Simulation summary

Ni5Co3 [P2/m, #10], neutral C at an interstitial site, 32-atom host supercell by HSE12 (remark: doubtful: the cells may be in different spin or electronic states, so their differences needn't come from the stated change) -> DOS within ~0.4 eV of EF 0.215 states/eV per atom, spin polarization near the Fermi level -5.81 %, net spin magnetic moment per cell 39.24 μ_B, maximum local spin moment 2.260 μ_B
CuAu3La2 [Pmm2, #25] by r2SCAN+rVV10 -> DOS within ~0.4 eV of EF 0.661 states/eV per atom
Pd5TiSb [P4/mmm, #123], Cd-for-Sb substitution, on 1 of 4 sublattice sites by DFT-PBEsol -> DOS within ~0.4 eV of EF 0.482 states/eV per atom
Sn2Ga3PtCa3 [P31m, #157], neutral Sn monovacancy, 27-atom host supercell by MS0 -> DOS within ~0.4 eV of EF 0.344 states/eV per atom
Ca5Mg [P-62m], neutral Mg interstitial, 36-atom cell by r2SCAN+D3(BJ)-ATM -> DOS within ~0.4 eV of EF 1.032 states/eV per atom
AlGa2Rh4Y [R-3m, #166], neutral Y monovacancy, 32-atom host supercell by BEEF-vdW -> DOS within ~0.4 eV of EF 0.263 states/eV per atom
2H-NbS2 by rMS-RPBEl -> DOS within ~0.4 eV of EF 0.694 states/eV per atom
Au3Pd12Sb [P4/mmm, #123] by vdW-DF2 -> DOS within ~0.4 eV of EF 1.063 states/eV per atom
ordered W0.5Mo1.5N [P-4m2, #115] by DFT-r2SCAN -> DOS within ~0.4 eV of EF 0.583 states/eV per atom
ordered InP0.25As0.75 [R-3m, #166], neutral As monovacancy (site 2 of 2), 32-atom host supercell by DFT-r2SCAN (remark: doubtful) -> DOS within ~0.4 eV of EF 0.352 states/eV per atom
SrCu2Si2 [I4/mmm] by DFT (LDA) -> DOS within ~0.4 eV of EF 0.338 states/eV per atom
Sc3VRu4 [P4/mmm], Nb substituting for Sc (14-fold site), 1 in 12 by DFT-r2SCAN -> DOS within ~0.4 eV of EF 0.473 states/eV per atom
CoRu5NbTa [P4/mmm, #123], Ni-for-Co substitution, on 1 of 4 sublattice sites by HISS -> DOS within ~0.4 eV of EF 0.762 states/eV per atom
Ga3Y7N2 [P2/m, #10], Cd-for-Ga substitution (16-fold site), on 1 of 6 sublattice sites by DFT-r2SCAN -> DOS within ~0.4 eV of EF 0.473 states/eV per atom
Sn3RuLa [I4mm, #107], Sb-for-Sn substitution (6-fold site), on 1 of 15 sublattice sites by AM05 -> DOS within ~0.4 eV of EF 0.441 states/eV per atom
Cu7Ni2 [P-62m, #189] by MS-PBEl -> DOS within ~0.4 eV of EF 0.667 states/eV per atom
ZnRh4Hf2Sc [R-3m, #166], Al-for-Zn substitution, on 1 of 4 sublattice sites by r2SCAN+D3(BJ)-ATM -> DOS within ~0.4 eV of EF 0.550 states/eV per atom
Au2Mg2Ca [P4/mmm, #123] by rMS-RPBEl -> DOS within ~0.4 eV of EF 0.440 states/eV per atom
Sr2Bi3 [C2/m], Sn substituting for Bi (9-fold site), 1 in 15 by DFT-PBEsol -> DOS within ~0.4 eV of EF 0.410 states/eV per atom
Ti4InN2S [P-6m2] by DFT-HSE06 -> DOS within ~0.4 eV of EF 0.386 states/eV per atom
GaCoMn2 [F-43m, #216], Ge-for-Co substitution, on 1 of 8 sublattice sites by r2SCAN+rVV10 -> DOS within ~0.4 eV of EF 0.420 states/eV per atom, spin polarization near the Fermi level -17.19 %, net spin magnetic moment per cell 68.55 μ_B, maximum local spin moment 3.864 μ_B
Cu3Co2Zr3 [P31m, #157], neutral C at an interstitial site, 24-atom host supercell by rMGGAC -> DOS within ~0.4 eV of EF 0.713 states/eV per atom
PdRhV6 [Pm-3, #200], neutral C at an interstitial site, 32-atom host supercell by DFT (LDA) -> DOS within ~0.4 eV of EF 1.138 states/eV per atom
Al3Zr [C2/m, #12] by rev-vdW-DF2 -> DOS within ~0.4 eV of EF 0.260 states/eV per atom
Ir2Si [Pnma, #62], Cu-for-Si substitution, 25% Cu-doped by DFT (LDA) -> DOS within ~0.4 eV of EF 0.632 states/eV per atom
SnW2TaS8, Se-for-S substitution (next to 3 W) in a sheet, on 1 of 32 sublattice sites by WC -> DOS within ~0.4 eV of EF 0.314 states/eV per atom
Fe3LaSr2O9 [P-3m1, #164] by DFT-PBEsol -> DOS within ~0.4 eV of EF 0.329 states/eV per atom, spin polarization near the Fermi level -49.69 %, maximum local spin moment 2.615 μ_B; vs measured: Fe3LaSr2O9 (P-3c1): ordered moment 2.53 μB (for Fe, 5 K, neutron powder diffraction)
Pt6MoCr [P-6m2, #187] by vdW-DF-C09 -> DOS within ~0.4 eV of EF 1.090 states/eV per atom, spin polarization near the Fermi level 30.07 %, maximum local spin moment 2.862 μ_B
AuCaBa2 [P4mm, #99], Sr-for-Ba substitution (9-fold site), on 1 of 16 sublattice sites by WC -> DOS within ~0.4 eV of EF 0.923 states/eV per atom
NiAs-type AlAs, S-for-As substitution, 16.7% S-doped by HSE12 -> DOS within ~0.4 eV of EF 0.132 states/eV per atom
AuNi4Y2As3 [P-4m2, #115] by DFT-PBEsol -> DOS within ~0.4 eV of EF 0.612 states/eV per atom
HfGaAl [P4/nmm] by optB88-vdW -> DOS within ~0.4 eV of EF 0.403 states/eV per atom